ordered Ag2CdSn0.5Ge0.5S4 (space group Pm), at 1.5 GPa / r2SCAN0 / calculated minimum vertical band gap 2.553 eV
Cs1 Na2 Sb1 Se4 (space group I-42m), +0.8% uniaxial strain along [100] / DD-r2SCANH / calculated minimum vertical band gap 3.446 eV
Na1 O8 P3 (space group C2/m) / DD-r2SCANH / calculated minimum vertical band gap 9.159 eV / median optical transition energy 17.92 eV
Ba2 Hf1 Se4 (space group P21/m), +2.25% shear strain between [100] and [010] / r2SCANh / calculated minimum vertical band gap 3.100 eV
Cl2 Hg1 (space group Pnma), +4.5% biaxial strain in the (100) plane / GW (G0W0 from PBE) / calculated minimum vertical band gap 5.431 eV [observed: unstrained Cl2 Hg1 (Pnma): band gap = 4.4 eV]
ordered CdSe0.125S0.375Te0.5 (space group Pm), at 4 GPa / HSE12s / calculated minimum vertical band gap 0.977 eV
SnGe2SiSe8 (space group P-4), +1% biaxial strain in the (100) plane, other dimensions held / DFT-HSE06 / calculated minimum vertical band gap 2.731 eV / strain energy 0.766 meV atom⁻¹ / average in-plane stress (σ_xx + σ_yy)/2 (tensile > 0) 0.481 GPa
In1 K1 S2 (space group Pccn), on the lattice of AgInS2 / DFT-HSE06 (remark: doubtful: a control may not isolate what it is meant to, or may not be quite as described) / calculated minimum vertical band gap 2.573 eV / median optical transition energy 6.853 eV
ordered Hf0.5Ti0.5Se2 (space group C2) / rVV10 (remark: doubtful: the gap is so narrow that the bands may be crossed or inverted) / calculated minimum vertical band gap 0.125 eV
Ba2ZrGeO6 (space group P4/mmm) / revTPSS / calculated minimum vertical band gap 3.402 eV
Fe1 H6 Mg2 (space group Fm-3m), +6.75% shear strain between [110] and [001] / BLYP / calculated minimum vertical band gap 1.933 eV
ordered Sc0.25Ga0.5Al0.25N (space group Pmm2) / DFT-HSE06 / calculated minimum vertical band gap 4.002 eV / median optical transition energy 8.404 eV
ordered In0.75Al0.25Sb0.25P0.5As0.25 (space group Ima2), -1% biaxial strain in the (001) plane / DFT-HSE06 / calculated minimum vertical band gap 0.733 eV / strain energy 1.572 meV atom⁻¹ / average in-plane stress (σ_xx + σ_yy)/2 (tensile > 0) -0.970 GPa
Cl (space group Cmce), +2.25% uniaxial strain along [100], other dimensions held / DSH / calculated minimum vertical band gap 6.641 eV
Ba2 Bi2 O7 (space group C2/m), -3.6% biaxial strain in the (010) plane / DFT (LDA) / calculated minimum vertical band gap 1.128 eV
Be2Zn5Se2Te5 (space group R3m) / DFT-HSE06 / calculated minimum vertical band gap 1.957 eV
Al1 Ga2 P3 (space group Cm), at 1 GPa / HSE06@PBE / calculated minimum vertical band gap 2.328 eV
SiSn (space group P3m1), -1.5% biaxial strain in the (0001) plane / TASK / calculated minimum vertical band gap 1.257 eV
O4 Sn2 Ti1 (space group P42/mbc), +3% uniaxial strain along [110], other dimensions held / GLLB-SC / calculated minimum vertical band gap 2.073 eV [observed: O4 Sn2 Ti1 (P42/mbc): optical gap = 1.5 eV (roughly, the onset of the photovoltage, at an unstated temperature, by surface photovoltage spectroscopy, on a powder)]
O9 Pb1 Ti4 (space group C2) / DFT-HSE06 / calculated minimum vertical band gap 4.319 eV
ordered Cd0.8Zn0.2S0.2Te0.2Se0.6 (space group C2) / DFT-HSE06 / calculated minimum vertical band gap 1.515 eV
ordered SnSe0.5Te0.5 (space group Pmn21) / r2SCANh / calculated minimum vertical band gap 1.353 eV
Ba2 Br2 Mg1 S2 (space group I4/mmm), +1.2% biaxial strain in the (001) plane / DFT (LDA) / calculated minimum vertical band gap 2.742 eV
Bi1 S1 Te1 Tl1 (space group R3m) / ωB97X / calculated minimum vertical band gap 4.443 eV
Cd1 Ge1 Rb2 Se4 (space group I-4), on the lattice of K2CdGeSe4 / DFT-r2SCAN / calculated minimum vertical band gap 2.090 eV
CoTeCl (space group C2/m) / DD-RSH-CAM / calculated minimum vertical band gap 2.184 eV
ordered Cu2Zn0.5Cd0.5SnS4 (space group C2), +2% biaxial strain in the (001) plane / DFT-HSE06 / calculated minimum vertical band gap 1.281 eV / strain energy 6.217 meV atom⁻¹ / average in-plane stress (σ_xx + σ_yy)/2 (tensile > 0) 2.393 GPa
Br6 Cs1 Ta1 (space group C2/m), on the lattice of CsTaCl6 / DFT-PBEsol / calculated minimum vertical band gap 1.663 eV
ordered BiInSe1.5Te1.5 (space group R3m) / DFT-HSE06 / calculated minimum vertical band gap 1.146 eV
Ge1 K2 Se4 Zn1 (space group P4/nbm), on the lattice of Rb2ZnGeSe4 / DFT-PBEsol / calculated minimum vertical band gap 1.356 eV
Be2 Mg3 Se2 Te3 (space group R3m) / DFT-HSE06 / calculated minimum vertical band gap 2.260 eV
Bi1 Ge1 Se3 (space group R-3), on the lattice of SiBiSe3 / PBEsol+D3 / calculated minimum vertical band gap 0.466 eV